wurtzite boron phosphide | LDA | calculated direct gap E_g,dir 2.729 eV [lab value: BP (F-43m): smallest direct gap 4.25 eV (film, photo- and electroreflectance)]
WGeSi (space group Cmcm, No. 63) | rSCAN | electronic DOS in a window of about ±0.4 eV centered on the Fermi energy 0.155 states/eV per atom
RuRhCoAl3 (space group Amm2), (010) surface, 8.3 Å film | r2SCAN | workfunction 4.8 eV
CsPbBr3 (space group Pnma), (010) surface, 9.0 Å film | LDA | ⟨d_NN⟩ 2.932 Å | slab thickness d between the centres of the outermost atoms 6.875 Å | shortest nearest-neighbor distance 2.744 Å
TiTaC (space group Imma, No. 74), Sc replacing Ta (ScTa), 6.25% Sc | PBEsol | unit cell dimension a 6.094 Å | unit-cell parameter b 6.135 Å | cell parameter along the c axis 8.519 Å | mean distance between the dopant and its 3 nearest neighbours 2.216 Å | relative variation of the volume per atom 0.667 %
BaSrTiSnO6 (space group F-43m) | LDA | average volume per atom 13 Å³ per atom
AuCu3, thin (111)-oriented layer, about 11 Å thick | PBEsol | workfunction 5.0 eV
ordered Ge0.5Si0.5O2 (space group C2221, No. 20), vanadium replacing Ge, 1 in 4 | PBEsol | unit cell dimension a 7.183 Å | unit-cell parameter b 7.204 Å | cell parameter along the c axis 6.978 Å | mean distance between the dopant and its 4 nearest neighbours 1.778 Å | relative variation of the volume per atom 2.906 %